Simulation summary

La<sub>2</sub>NiGa (Amm2)
functional: PBEsol
volume: 23.9 A^3/atom

dicalcium stannate (Ca<sub>2</sub>SnO<sub>4</sub>) (Pbam)
functional: AM05
volume: 13.1 A^3/atom
experiment: volume = 13.02 Å³/atom (diffraction)

Rb<sub>2</sub>CuAgZn<sub>2</sub>Se<sub>4</sub> (C2/m)
functional: HSE06
density ρ: 4.714 g/cm^3
avg. NN distance r<sub>NN</sub>: 2.644 Å
unit-cell parameter a: 14.07 Å
unit cell dimension b: 6.161 Å
c: 6.413 Å
interaxial angle β in the conventional cell: 91.18 °

LaZnGa (Ima2)
functional: HSE06
calculated E<sub>gap</sub>: 0.00 eV

PdZn<sub>3</sub> (I4/mmm)
functional: r2SCAN
unit-cell parameter a: 3.703 Å
c: 8.094 Å
density ρ: 9.055 g/cm^3
avg. NN distance r<sub>NN</sub>: 2.618 Å

AuBC<sub>4</sub>N<sub>4</sub> (P-43m), cell parameters taken from CuBC<sub>4</sub>N<sub>4</sub>
functional: HSE06
avg. NN distance r<sub>NN</sub>: 1.269 Å
average distance from the Au site to its 4 nearest neighbors: 2.047 Å

BaCaSn<sub>3</sub>O<sub>8</sub> (Cm)
functional: MACE-MPA-0+D3(BJ) (machine-learned potential)
remark: without LO-TO splitting
highest Γ-point phonon frequency: 603 cm-1

Ag<sub>2</sub>CdGeS<sub>4</sub> (I-4), biaxially strained by +2.25% in the (001) plane
functional: MACE-MPA-0 (machine-learned potential)
remark: without LO-TO splitting
highest Γ-point phonon frequency: 329 cm-1

HfPtNiSi<sub>2</sub> (I-4m2)
functional: r²SCAN+rVV10
electronic density of states near the Fermi level (within about 0.2 eV): 0.596 states/eV per atom

ordered In<sub>0.25</sub>Al<sub>0.75</sub>Sb (I-42m), +2% (100) biaxial strain, out-of-plane dimension fixed
functional: r2SCAN
avg. NN distance r<sub>NN</sub>: 2.728 Å
shortest In–X distance (X in the first shell): 2.856 Å
longest In bond length in the first coordination shell: 2.856 Å

ZrCrN (P4/nmm)
functional: MACE-MPA-0 (machine-learned potential)
volume: 12.5 A^3/atom

Zr<sub>5</sub>Ga (Cmmm)
functional: PBEsol
G<sub>VRH</sub>: 31.73 GPa
isotropic Young's modulus in the Voigt–Reuss–Hill (VRH) scheme: 86.40 GPa
Poisson's ratio (Hill): 0.361
aggregate compressional wave velocity V<sub>P</sub>: 4.562 km/s
aggregate shear-wave velocity V<sub>S</sub>: 2.125 km/s
Debye temperature Θ<sub>D</sub> from the average sound velocity: 259.4 K

VRu<sub>3</sub>B (Pm-3m)
functional: HSE03+SOC
calculated E<sub>gap</sub>: 0.00 eV

tetragonal Ag2BeGeS4 (I-42m)
functional: LDA
formation enthalpy: -0.47 eV atom⁻¹

RhCu<sub>2</sub>Zn<sub>4</sub> (I4/mmm), cell parameters taken from RhPt<sub>2</sub>Zn<sub>4</sub>
functional: PBEsol+DMFT
max. long-lived d moment (PM state): 0.031 μB
maximum instantaneous local moment of a d shell: 1.018 μB
mass enhancement m*/m: 1.032

NaInF<sub>2</sub>Cl<sub>2</sub> (P4/mmm)
functional: TM
m<sub>h</sub>* (harmonic average over directions): 0.854 m₀
median of the optical transition energies: 9.275 eV